| Formula | Space group | Case | Functional | Remark | Result | experiment |
|---|---|---|---|---|---|---|
| MgZn3S4 | P3m1 | - | DFT-LDA | - | calculated largest spacing between adjacent energy levels near the Fermi level 2.063 eV; calculated E$_{gap}$ (HOMO-LUMO) 2.063 eV | Zn0.75Mg0.25S (alloy, P63mc): band gap 3.95 eV (film, 300 K, optical transmission) |
| Sn$_4$Hf$_5$ | P6$_3$/mcm | antimony substitutional on tin (8-fold site), 1 in every 16 substituted | HSE06 hybrid DFT | - | DOS within ~0.4 eV of E$_F$ 0.378 states/eV per atom | - |
| SnGaPt$_4$ | P4/mmm | - | DFT (PBEsol) | - | DOS within ~0.4 eV of E$_F$ 0.351 states/eV per atom | - |
| Al$_3$PdIr$_2$Zr$_3$ | P$\bar{6}$2m | - | r2SCAN meta-GGA | - | DOS within ~0.2 eV of E$_F$ 0.383 states/eV per atom | - |
| Zn$_2$AgZr | Fm$\bar{3}$m | aluminum substitutional on zinc, 1 in every 16 substituted | HSE06 hybrid DFT | - | DOS within ~0.4 eV of E$_F$ 0.362 states/eV per atom | - |
| MgNiSi3 | C2/m | Cu substituting for Ni, 1 in 10 | DFT-LDA | doubtful: it includes the strain energy of another functional's geometry | energy of substitution 1.38 eV | - |
| NbTe$_2$ | Cm | - | HSE06+D3(BJ) | - | calculated VBM–CBM gap 0.00 eV | NbTe2 (C2/m): band gap 0 eV (a metal, no gap) |
| Mg$_2$BrI$_3$ | Pm | - | r2SCAN+D3(BJ) | - | calculated minimum vertical band gap 4.255 eV | - |
| CdLiPSe$_4$(1 0 0) | I$\bar{4}$ | film thickness 9.3 Å | MACE-MPA-0 (machine-learned potential) | - | γ$_{surf}$ 0.21 J/m2 | - |
| Sn$_3$Ge$_4$Si$_5$ | P1 | neutral germanium vacancy defect (site 4 of 4), simulation box of 24 atoms | rev-vdW-DF2 | - | DOS within ~0.4 eV of E$_F$ 0.197 states/eV per atom | - |
| Cs$_2$GeBr$_4$ClI | I4mm | - | PET-OMat-S (machine-learned potential) | - | heat of formation -1.27 eV atom⁻¹ | - |
| BiTl$_2$LaSe$_4$ | P2/m | - | DFT (PBEsol) | - | atomic volume 29.9 Å^3/atom | - |
| Sc$_2$MgCSb | P2/m | chlorine substitutional on carbon, 1 in every 6 substituted | r2SCAN meta-GGA | - | DOS within ~0.4 eV of E$_F$ 0.579 states/eV per atom | - |
| Al$_3$GaSb$_4$ | Pmm2 | neutral aluminum vacancy defect (site 1 of 2), simulation box of 32 atoms | r2SCAN meta-GGA | doubtful: the moment doesn't fit the electron count, so bands are partly filled on this k-mesh | net spin magnetization integrated over the cell 1.889 Bohr magnetons; largest on-site spin moment 0.201 Bohr magnetons | - |
| AlInPd$_4$La$_2$ | P$\bar{3}$m1 | - | DFT (PBEsol) | - | heat of formation -0.80 eV atom⁻¹ | - |
| Zn$_2$Hg$_2$MgTe$_5$ | I$\bar{4}$m2 | - | PBEsol+D3 | - | orientationally averaged effective hole mass (harmonic average) 0.134 m0 | - |
| RuOs2P12 | P-1 | - | PET-OMAD-S (machine-learned potential) | - | bulk modulus B 157 GPa | - |
| Al$_3$CoRu$_2$ | P$\bar{3}$m1 | - | DFT (PBEsol) | - | heat of formation -0.63 eV atom⁻¹ | - |
| Sn$_3$Mg$_6$Sr$_2$ | P31m | neutral magnesium-on-tin antisite defect, relative to the pure elements, supercell of 33 atoms | DFT (PBEsol) | - | E$_f$ 1.68 eV | - |
| ScRa$_2$SbO$_6$ | Fm$\bar{3}$m | - | DD-RSH-CAM | - | calculated largest spacing between adjacent energy levels near the Fermi level 6.537 eV; calculated E$_{gap}$ (HOMO-LUMO) 6.537 eV | - |
| SrBa$_2$S$_3$ | P$\bar{3}$m1 | - | HLE17 | - | orientationally averaged effective hole mass (harmonic average) 0.766 m0 | - |
| GaIn$_4$Te$_5$(0 1 0) | Immm | film thickness 6.1 Å | HSE06 hybrid DFT | - | E$_{vac}$ − E$_F$ 4.41 eV | - |
| ZnTi$_3$N | Pm$\bar{3}$m | - | DFT (PBEsol) | - | DOS within ~0.4 eV of E$_F$ 0.696 states/eV per atom | - |
| CdO | Pm$\bar{3}$n | neutral oxygen vacancy defect, simulation box of 24 atoms | DFT (PBEsol) | - | median of the energy distribution of optical transitions 2.527 eV | - |